compound	symmetry	case	method	remark	result	experiment
2H-NbSe₂	P6₃/mmc	-	optB86b-vdW	-	D_calc 6.46 g cm⁻³; energy relative to competing phases -35 meV atom⁻¹; DOS(EF) 0.94 per eV per atom	density 6.3 g/cm³ (2H)
orthorhombic Ba₂IrSr	Immm	-	the Boltzmann equation for a metal (on r²SCAN's electron-phonon coupling, with PBEsol's spin-orbit correction)	-	conduction-electron mean free path at 300 K calculated with r2SCAN plus any correction for spin-orbit interaction 10.1 nm; ρph(300 K) from r2SCAN with any SOC correction 45.49 micro-ohm cm; r2SCAN resistivity of a square wire of width 8 nm at 300 K, including any spin-orbit correction 92.3 micro-ohm cm; τ_Drude (300 K, r2SCAN, SOC-corrected where applicable) 24.1 fs; resistivity anisotropy ρ_max/ρ_min 1.36; minimum eigenvalue of the electron-phonon resistivity tensor ρe-ph at 300 K 40.22 micro-ohm cm	-
(110)-oriented tetragonal AgAlSiTe₄ surface	I-4	-	DFT-r2SCAN	may be polar	γ_surf 0.5 J/m²	-
Ti7Nb3Ga3Sb3	P-62m	-	r²SCAN+rVV10	-	volume per atom 17 Å³/atom	-
perovskite LaLuO₃	-	-	DFT-r2SCAN	-	E_f -3.8 eV per atom	-
Nd3Au3Bi4	I-43d	-	DD-r²SCANH	4f levels left out	calculated E_gap 0.7 eV	-
beta-BW	Cmcm	-	Ziman's formula (on r²SCAN's electron-phonon coupling, with PBEsol's spin-orbit correction)	-	relative increase in electron-phonon resistivity with temperature at 300 K in r²SCAN (spin-orbit correction included, if any) 0.403 % per K	-
orthorhombic BiIO₄	Pca2₁	wavelength: 1064	crystal optics for second-harmonic generation (r²SCAN+D4's bands, shifted to HSE06's gap)	-	walk-off angle along the optimal phase-matching direction at 1064 nm 2.8 deg; double refraction for 1064 nm light 0.110; minimum phase-matchable second-harmonic wavelength λSH 445 nm	-
orthorhombic CGeTm₃	Cmcm	-	DFT-r2SCAN	-	incompressibility 91 GPa	-
(0001)-oriented hcp Os surface	-	-	DFT-r2SCAN	-	work function 5.3 eV	work function 5.6 eV (single crystal, (0001) face, clean surface, photoemission)
tetragonal Ge₂OSc₂Y₂	I4/mmm	-	DFT-r2SCAN	-	E_f -1.6 eV per atom	-
orthorhombic ordered GeTe₀.₂₅Se₀.₇₅	Pmn2₁	-	r²SCAN+rVV10	-	volume per atom 24 Å³/atom	-
tetragonal Br₅InSn₂	I4/mcm	-	r²SCAN+rVV10	-	volume per atom 30 Å³/atom	-
monoclinic As₄Ba₃Si₂	C2/c	-	DFT-r2SCAN	-	r2SCAN phonon thermal conductivity in the a direction at 300 K from Boltzmann transport theory 1.19 W/mK; lattice thermal conductivity along the b axis at 300 K (BTE, r2SCAN) 0.97 W/mK; κL,c(300 K) from DFT (r2SCAN) + phonon BTE 1.08 W/mK; κ-weighted median phonon MFP (r2SCAN, BTE, 300 K) 19.8 nm; isotope-pure κph at T = 300 K, averaged over directions (BTE, r2SCAN) 1.15 W/mK; Γ_4ph/Γ_total of heat-carrying phonons at 300 K (r2SCAN, BTE) 13.0 %	-
Cs2PtC2	P-3m1	-	DFT-HSE06	-	calculated E_gap 1.9 eV	-
Th3Ni3Sn4	I-43d	(310) surface, no spin	DFT-r2SCAN	-	γ_surf 1.3 J/m²	-
Bi4O5I2	P21/c	-	r²SCAN+rVV10	-	G-modulus 16 GPa; modulus of elasticity in tension 42 GPa	-
hexagonal Ag₆MgSn	P-6m2	-	r²SCAN+rVV10	-	D_calc 9.18 g cm⁻³; energy relative to competing phases 21 meV atom⁻¹; E_coh 3.06 eV per atom; DOS(EF) 0.32 per eV per atom	-
(130)-oriented orthorhombic BaBrO₂Sb surface	Cmcm	-	r²SCAN+rVV10	-	valence band maximum below the vacuum level 5.0 eV	-
Y3Cu2Ga3	Cmcm	-	DFT-r2SCAN	-	CIELAB a* − b* -8.7	-
trigonal BaCoO₂	P3₁21	gap: own, wavelength: 365, period: 100, width: 30, height: 150	r²SCAN, with independent particles	-	film refractive index at 365 nm 2.30; k (film, λ = 365 nm) 0.80	-
Ce4MgN5	I4/m	-	DFT-r2SCAN	-	incompressibility 110 GPa	-
hexagonal Mn₆SmSn₆	P6/mmm	-	DFT-r2SCAN	-	incompressibility 62 GPa	-
hexagonal CSi₃Ti₅	P6₃/mcm	-	DFT-r2SCAN	-	r2SCAN resistivity of a square wire of width 8 nm at 300 K, including any spin-orbit correction 44.7 micro-ohm cm; τ_Drude (300 K, r2SCAN, SOC-corrected where applicable) 8.0 fs; Ziman resistivity ρe-ph at T = 77 K (r²SCAN plus SOC correction, if any) 8.09 micro-ohm cm; r2SCAN plasma energy including any spin-orbit correction 3.17 eV; relative increase in electron-phonon resistivity with temperature at 300 K in r²SCAN (spin-orbit correction included, if any) 0.390 % per K; resistivity anisotropy ρ_max/ρ_min 2.38	-
MgSnO3	Pna21	-	DFT-HSE06	-	E_f -2.1 eV per atom	-
monoclinic O₄TiV	P2/c	-	r²SCAN+U	-	E_f -2.9 eV per atom	-
monoclinic Ag₂GeHgSTe₃	Cm	-	DFT-HSE06	-	volume per atom 30 Å³/atom	-
monoclinic AlCdCuS₃	Cm	-	DFT-r2SCAN	-	LTC in the direction of easiest heat flow at 300 K from the phonon Boltzmann equation at the r2SCAN level 6.93 W/mK	-
monoclinic Cs₄FeMo₃O₁₂	Cc	-	r²SCAN+U	-	maximum magnetic moment on an individual atom 3.41 μ_B; μ0M 0.00 T; energy of the lowest non-ferromagnetic order relative to the ferromagnetic state -1 meV per magnetic atom	-
CsCl-type InTe	-	-	r²SCAN+rVV10	-	volume per atom 28 Å³/atom	InTe (Fm-3m): volume 29.22 Å³/atom (diffraction)
Cu2CdO4	I41/a	-	AMSET without the carriers' screening of phonons (r²SCAN's bands fitted to HSE06's, with spin-orbit coupling)	-	ratio of POP to total scattering rate for holes in the pristine crystal at T = 300 K 99 %; AMSET p-type PF_best/PF_worst at 300 K and the optimal doping for the best axis 2.2; doping-optimised p-type AMSET power factor along the most favourable axis at 300 K 9.4 μW/(cm K²); σ (p = 10¹⁹ cm⁻³, 300 K, AMSET) 7 S/cm; hole drift mobility μ computed using AMSET at a carrier density of 10¹⁹ cm⁻³ and 300 K 5 cm2/V·s	-
CaNi2Ge2	I4/mmm	-	r²SCAN, with independent particles	-	k (film, λ = 193 nm) 1.77; film refractive index at 193 nm 1.73; thickness needed to block 193 nm light to OD 3 61 nm	-